Task: estimate the r2SCAN+U result for CuNiF4 in Cmmm.
Answer: mean atomic volume 11.1 A^3/atom

Task: estimate the r²SCAN result for ZnAu$_{4}$Ag$_{5}$ in P$\bar{1}$, no. 2.
Answer: mean atomic volume 17.0 A^3/atom

Q: What does r²SCAN give for AuPtMgY in F$\bar{4}$3m, no. 216?
A: The mean atomic volume is 19.6 A^3/atom.

Task: estimate the r2SCAN+rVV10 result for ordered Ba$_{3}$Sb$_{0.5}$P$_{1.5}$ in P2$_{1}$/m, no. 11.
Answer: mean atomic volume 39.8 A^3/atom

Task: estimate the r²SCAN result for SnNiYb in Pnma, no. 62.
Answer: mean atomic volume 20.0 A^3/atom
Measurements on SnNiYb (Pnma) find a volume of 19.56 Å³/atom (diffraction).

Task: estimate the r²SCAN result for In$_{2}$Rh$_{3}$Mg$_{2}$ in R$\bar{3}$m, no. 166.
Answer: mean atomic volume 17.6 A^3/atom

Q: What does r2SCAN+U give for Mn$_{4}$Tb$_{2}$Ba$_{2}$O$_{11}$ in Ibam, no. 72?
A: The mean atomic volume is 12.4 A^3/atom.

Task: estimate the r²SCAN result for GeOSe in P-4.
Answer: mean atomic volume 21.1 A^3/atom

Q: What does r²SCAN give for Pt$_{3}$Pd$_{2}$Co$_{2}$ in C2/m, no. 12?
A: The mean atomic volume is 14.2 A^3/atom.

Task: estimate the r2SCAN+rVV10 result for BiSn$_{3}$ in P4/mmm, no. 123.
Answer: mean atomic volume 29.6 A^3/atom

Q: What does r2SCAN+rVV10 give for La$_{2}$GeAs in Cmcm, no. 63?
A: The mean atomic volume is 28.4 A^3/atom.

Task: estimate the r²SCAN result for Sc6Fe2Bi in Immm.
Answer: mean atomic volume 21.4 A^3/atom

Task: estimate the r²SCAN result for Cu5Au2 in C2/m.
Answer: mean atomic volume 13.3 A^3/atom

Task: estimate the r²SCAN result for NiIr$_{2}$Si in I4/mcm, no. 140.
Answer: mean atomic volume 12.9 A^3/atom

Task: estimate the r²SCAN result for SnPdTi$_{6}$ in Pm$\bar{3}$, no. 200.
Answer: mean atomic volume 16.9 A^3/atom

Task: estimate the r²SCAN result for Sn$_{9}$Ni$_{4}$Mg$_{11}$ in Cmmm, no. 65.
Answer: mean atomic volume 20.3 A^3/atom

Q: What does r²SCAN give for RhBa$_{3}$KO$_{6}$ in R$\bar{3}$c, no. 167?
A: The mean atomic volume is 16.8 A^3/atom.

Q: What does r²SCAN give for FeNb$_{4}$Si in I422, no. 97?
A: The mean atomic volume is 16.2 A^3/atom.

Q: What does r²SCAN give for Cs2Pu2F7 in Cmmm?
A: The mean atomic volume is 21.5 A^3/atom.

Task: estimate the r2SCAN+rVV10 result for ordered Sr$_{3}$Sb$_{1.5}$As$_{0.5}$ in P2$_{1}$/c, no. 14.
Answer: mean atomic volume 39.3 A^3/atom

Task: estimate the r²SCAN result for Pt$_{8}$RhLa$_{3}$ in R$\bar{3}$m, no. 166.
Answer: mean atomic volume 19.2 A^3/atom

Task: estimate the r²SCAN result for Al$_{4}$GaMg in Cmmm, no. 65.
Answer: mean atomic volume 16.9 A^3/atom

Task: estimate the r²SCAN result for Ir$_{3}$Ta$_{2}$B$_{5}$ in Imm2, no. 44.
Answer: mean atomic volume 11.0 A^3/atom

Q: What does r2SCAN+rVV10 give for Bi$_{3}$La$_{4}$Sr$_{2}$O$_{2}$ in I4/mmm, no. 139?
A: The mean atomic volume is 29.7 A^3/atom.

Task: estimate the r²SCAN result for Ni$_{3}$Sb$_{2}$Te$_{2}$ in C2/m, no. 12.
Answer: mean atomic volume 19.7 A^3/atom

Q: What does r²SCAN give for Ca5Mg3 in Cmmm?
A: The mean atomic volume is 34.1 A^3/atom.

Task: estimate the r²SCAN result for Sr$_{3}$TeO$_{6}$ in R$\bar{3}$, no. 148.
Answer: mean atomic volume 16.2 A^3/atom
In experiments on Sr3TeO6 (P-1), the volume is 14.36 Å³/atom (296 K, diffraction).

Q: What does r²SCAN give for Sn$_{3}$AlV$_{12}$ in Pmmm, no. 47?
A: The mean atomic volume is 15.4 A^3/atom.

Task: estimate the r²SCAN result for Ni$_{5}$Ta in Cmmm, no. 65.
Answer: mean atomic volume 11.5 A^3/atom

Task: estimate the r²SCAN result for Li4CoH6 in P4/mnc.
Answer: mean atomic volume 8.3 A^3/atom

Task: estimate the r²SCAN result for AuCuPd$_{4}$ in P4/mmm, no. 123.
Answer: mean atomic volume 14.8 A^3/atom

Q: What does r2SCAN+rVV10 give for Zr$_{4}$PbS$_{8}$ in R$\bar{3}$m, no. 166?
A: The mean atomic volume is 24.6 A^3/atom.